MACE-MPA-0 (machine-learned potential) run on Ba2SrAu3O6 in C2/m finished: atomic volume = 22.6 Å^3/atom
DFT (r2SCAN) run on Pt-Au compound Pt4Au in C2/m, No. 12 finished: atomic volume = 15.7 Å^3/atom
MACE-MPA-0 (machine-learned potential) run on zirconium molybdenum carbide Zr4MoC4 in I4/m, No. 87 finished: atomic volume = 13.8 Å^3/atom
DFT-PBEsol run on Ca-Zn-Sn compound CaZnSn in Cmcm, No. 63 finished: atomic volume = 23.6 Å^3/atom [observed: CaZnSn (P63mc): volume = 23.86 Å³/atom (diffraction)]